First-principles data

Task: estimate the PET-OMat-S (machine-learned potential) result for CoPdFe6Pt2Ni6 (Cm, monoclinic).
Answer: B0 243 GPa

Q: What does PET-OMat-S (machine-learned potential) give for Ag3GaTe4 (I-42m)?
A: The B0 is 40 GPa.

Task: estimate the PBEsol result for LiScHf2O6 (R3, rhombohedral).
Answer: B0 148 GPa

Task: estimate the PET-OMAD-S (machine-learned potential) result for In8N3As4Bi (P3m1, trigonal).
Answer: B0 61 GPa

Task: estimate the MACE-MPA-0+D3(BJ) (machine-learned potential) result for Al5Sb3As2 (C2).
Answer: B0 68 GPa

Task: estimate the PET-OMat-S+D3(BJ) (machine-learned potential) result for Sr2CaI6 (C2/m, monoclinic).
Answer: B0 13 GPa

Q: What does HSE06 give for LaCoGa6 (P4/mmm, tetragonal)?
A: The B0 is 91 GPa.

Q: What does PBEsol give for Nb3Ru4Ag (I4/mmm)?
A: The B0 is 246 GPa.

Task: estimate the PET-OMat-S+D3(BJ) (machine-learned potential) result for BiSbSe2Te (R-3m, rhombohedral).
Answer: B0 38 GPa
As measured, BiSbSe2Te (alloy, R-3m) has a bulk modulus of 46.5 GPa (high-pressure X-ray diffraction).

Q: What does SevenNet-0 (machine-learned potential) give for Cs4PtO4 (C2/m, monoclinic)?
A: The B0 is 25 GPa.

Q: What does PBEsol give for Sr2IrO4 (distrontium iridium tetroxide) (P2/m, monoclinic)?
A: The B0 is 87 GPa.
In experiments on Sr2IrO4 (I41/acd), the bulk modulus is 162 GPa (20 K, synchrotron powder XRD in a diamond anvil cell with helium).

Task: estimate the LDA result for Re3Si (Fm-3m, cubic).
Answer: B0 345 GPa

Task: estimate the r²SCAN result for ScNiGa5 (P4/mmm, tetragonal).
Answer: B0 97 GPa

Q: What does PBEsol give for Ti2FeCu9 (P4/mmm)?
A: The B0 is 154 GPa.

Q: What does PET-OMAD-S (machine-learned potential) give for KHgBr3 (Pm-3m, cubic)?
A: The B0 is 27 GPa.

Task: estimate the PET-MAD-S 1.6 (machine-learned potential) result for Pt2ZnAl2 (P-3m1, trigonal) (at 8 GPa).
Answer: B0 177 GPa

Task: estimate the r²SCAN result for Al2SbBi (R-3m).
Answer: B0 59 GPa

Q: What does MACE-MPA-0 (machine-learned potential) give for ordered Zr0.25Hf0.75N (Cmmm, orthorhombic)?
A: The B0 is 272 GPa.

Task: estimate the MACE-MPA-0 (machine-learned potential) result for Sr4PdCu3 (Pmm2, orthorhombic).
Answer: B0 28 GPa

Task: estimate the r²SCAN result for Nb2TaAl (P4/mmm, tetragonal).
Answer: B0 174 GPa

Q: What does SevenNet-l3i5 (machine-learned potential) give for RhBi2 (C2/m)?
A: The B0 is 45 GPa.

Task: estimate the PBEsol result for CaPd2GeSi (P4/nmm, tetragonal).
Answer: B0 110 GPa

Task: estimate the MACE-MPA-0+D3(BJ) (machine-learned potential) result for MgSnO2 (I4mm, tetragonal).
Answer: B0 79 GPa

Task: estimate the PBEsol result for Mo3CAs (Cmcm).
Answer: B0 239 GPa

Q: What does PBEsol give for Ir3CuAl4 (I4/mmm, tetragonal) (ordering with I4/mmm symmetry, 50% of pairs unlike)?
A: The B0 is 214 GPa.

Q: What does rVV10 give for C7H7FO4 (P-1)?
A: The B0 is 11 GPa.

Q: What does SG4 give for Cu2SnS2Te (Imm2, orthorhombic)?
A: The B0 is 69 GPa.

Q: What does PET-OMat-S (machine-learned potential) give for RhAgIr6 (P4/mmm)?
A: The B0 is 286 GPa.

Q: What does GFN1-xTB (tight binding) give for SiGe5 (P2_1/m, monoclinic)?
A: The B0 is 70 GPa.

Task: estimate the PBEsol result for Os4Pd5 (I4/mmm).
Answer: B0 278 GPa

Task: estimate the PBEsol result for Sn4PbSiN2 (P2/m).
Answer: B0 70 GPa

Task: estimate the PET-OMat-S (machine-learned potential) result for SnHg3Se4 (I4/mmm).
Answer: B0 53 GPa